Computed values

When monoclinic Ag3Sb11 (#8) is calculated with TM (remark: doubtful), the electron effective mass is 0.27 m_e.
When SrAg2Sn2 (I4/mmm) is calculated with DFT-PBEsol, the volume is 25 Å³/atom. In experiments on SrAg2Sn2 (I4/mmm), the volume is 25.58 Å³/atom (diffraction).